DFT results

Formula, Symmetry, Case, Theory, Remark, Result, expt.
orthorhombic GaInPSb, "Pmm2, orthorhombic", "(100) surface plane, 14.7 Å thick film", DFT-HSE06, -, computed Eg^dir 0.911 eV, -
monoclinic AlInN3Sc, "C2/c, monoclinic", -, DFT-HSE06, -, computed Eg^dir 3.128 eV; hole conductivity effective mass (directional harmonic mean) 0.583 m_e, -
rhombohedral Li2Na2P2Sr, "R-3m, rhombohedral", "(11-20) surface plane, 8.8 Å thick film", DFT-HSE06, -, computed Eg^dir 1.507 eV, -
SnAt2, P63mc, "sheet, 1 layer", DFT-PBEsol, -, computed Eg^dir 1.979 eV, -
rhombohedral BRbS2, "R-3c, rhombohedral", "(10-11) surface plane, 11.2 Å thick film", MS1, -, computed Eg^dir 2.917 eV, -
monoclinic ZrS3 (zirconium trisulfide), "P21/m, monoclinic", "sheet, 1 layer thick", DFT (LDA), -, computed Eg^dir 1.041 eV, "bulk ZrS3 (ZrSe3 type, P21/m): smallest direct gap = 2.57 eV (single crystal, E perpendicular to b, optical absorption)"
rhombohedral LaRbSe2, "R-3m, rhombohedral", "(11-20) surface plane, 8.8 Å thick film", DFT-HSE06, -, computed Eg^dir 3.061 eV, -
BaH2TeO2F4, Pmn21, "(100) surface, 8.2 Å film", HISS, -, computed Eg^dir 7.105 eV, bulk BaH2TeO2F4 (Pmn21): optical gap = 5.9 eV
monoclinic GeSi, "P21/m, monoclinic", "(010) surface plane, 7.8 Å slab, dangling bonds saturated with H", DFT (LDA), -, computed Eg^dir 1.120 eV, -
SnGeSb4Te8, C2/m, -, r²SCAN+rVV10, -, computed Eg^dir 0.391 eV, -
KNaSe2Zn, -, "(001) film, about 8 Å thick, orientation given in the ordered crystal's axes, with tellurium in place of the outermost selenium", HISS, -, computed Eg^dir 3.073 eV, -
Cs5AuAs2, R-3m, "(11-20) surface, 9.2 Å film", DFT-r2SCAN, -, computed Eg^dir 0.324 eV, -
monoclinic Ca2Hf3O8, "C2/m, monoclinic", "(100) surface plane, 10.5 Å thick film", DFT-HSE06, -, computed Eg^dir 4.672 eV, -
rhombohedral Pb3S3SeSn, "R3m, rhombohedral", "(11-20) surface plane, 6.3 Å thick film", DFT-HSE06, doubtful: the cell's symmetry or starting geometry may have kept it from a lower structure, computed Eg^dir 1.167 eV, -
YScN2, I41/amd, "(001) surface, 9.3 Å film", MS2, -, computed Eg^dir 0.445 eV, -
rhombohedral AuGaS2, "R-3m, rhombohedral", "(11-20) surface plane, 5.4 Å thick film", DFT-HSE06, doubtful: the cell's symmetry or starting geometry may have kept it from a lower structure, computed Eg^dir 2.362 eV, -